Simulation summary

Experiment gives CdCl2 (R-3m) a refractive index of 1.85 (at 589 nm, middle principal value). According to PBE+D3(BJ), CdCl2 [#225] has a lowest optical phonon at the zone centre (negative if imaginary) of 91.60 cm⁻¹, a mean electronic relative permittivity of 4.364, a long-wavelength refractive index (mean over directions) of 2.089 and a birefringence (extraordinary less ordinary index) of 0.000.
At the DFT (PBE) level, GeSi4 [#8] shows a mean distance from the Ge site to its 4 nearest neighbours of 2.417 Å.
At the DFT (r2SCAN) level, WMo3N4 [#10] (+2.4% (010) biaxial strain, out-of-plane dimension fixed) shows a mean distance to the nearest neighbour of 2.202 Å, a shortest distance from Mo to its first shell of neighbours of 2.208 Å and a longest distance from Mo to its first shell of neighbours of 2.239 Å.
According to rev-vdW-DF2, PtSiCSn [#156] (+1.5% (0001) biaxial strain, out-of-plane dimension fixed) has a mean distance to the nearest neighbour of 2.154 Å, a shortest distance from Sn to its first shell of neighbours of 2.167 Å and a longest distance from Sn to its first shell of neighbours of 2.237 Å.
According to DFT (PBE), PbGeSi2O8 [#143] has a volume of 19 Å³/atom.
According to DFT (r2SCAN), Cd2SSe [#8] (Cm ordered phase, 56% dissimilar pairs) has a volume of 27 Å³/atom.
At the EAM (force field) level, CoNiAl2 [#4] shows a volume of 12 Å³/atom.
At the Tersoff (force field) level, GeSi9 [#82] shows a shear modulus (Hill average) of 52.71 GPa, a Young's modulus (Hill average) of 133.5 GPa, an elastic constant C11 of 154.6 GPa, an elastic constant C12 of 59.73 GPa, an elastic constant C13 of 71.92 GPa and an elastic constant C33 of 142.3 GPa.
At the DFT (PBEsol) level, CsLiS [#194] (remark: doubtful) shows a hole mass (harmonic mean over directions) of 0.896 m_e.
According to r2SCAN+D3(BJ), H12CuPbN2O6 [P-1] has a largest spin moment on one atom of 0.639 μB.
According to DFT (PBE), GaAlN2 [#31] (remark: doubtful) has a hole mass (harmonic mean over directions) of 0.881 m_e.
According to WC, thiogallate-type CdAl2S4 has a mean electron mass of 0.26 m_e.
At the WC level, Rb2FBr [#127] (+1% [100] uniaxial strain) shows a calculated band gap of 3.9 eV.
According to PET-OMat-S (machine-learned potential), MnFePtNi5 [Imma] has a shear modulus (Hill average) of 92.45 GPa, a Young's modulus (Hill average) of 236.5 GPa, a highest zone-centre vibration of the computed cell of 271.6 cm⁻¹, an energy relative to the Amm2 order of -0.883 meV/atom, a Poisson's ratio (Hill average) of 0.279 and a longitudinal speed of sound in a polycrystal of 5.366 km/s.
At the SevenNet-0 (machine-learned potential) level, CoCuAl2 [#123] shows an energy of formation of -0.4 eV/atom.
At the revPBE level, an isolated sheet of In6Se5S (remark: doubtful) shows an ionization energy of 5.9 eV.
At the DFT (PBE) level, Rb2S3 [Cmc21] shows a hole mass (harmonic mean over directions) of 3.386 m_e.
At the GW (G0W0 from PBE) level, GaSbN2 [#156] (under 0.5 GPa) shows a calculated band gap of 0.5 eV.
At the rigid-ion Morse (force field) level, MgZn4O5 [R3m] (+3% biaxial strain in the (0001) plane, other dimensions held) shows an energy relative to the unstrained cell of 20.49 meV/atom and a mean in-plane stress, positive in tension of 8.642 GPa.
At the DFT (r2SCAN) level, SnGe [I-4m2] (-1% uniaxial strain along [110]) shows a calculated band gap of 0.0 eV.
At the DFT (PBEsol) level, Zn3Sc2O6 [#160] shows an energy of formation of -2.4 eV/atom.
Experiment gives PdS2 (Pbca) a volume of 18.99 Å³/atom (diffraction). According to DFT (PBE), cubic PdS2 has a volume of 18 Å³/atom.
At the SevenNet-0 (machine-learned potential) level, AgGaSn2O6 [R3] (remark: without LO-TO splitting) shows a top optical phonon of 632 cm-1.
At the HSE06@PBE level, SnGeTe2 [#166] shows a calculated band gap of 0.4 eV.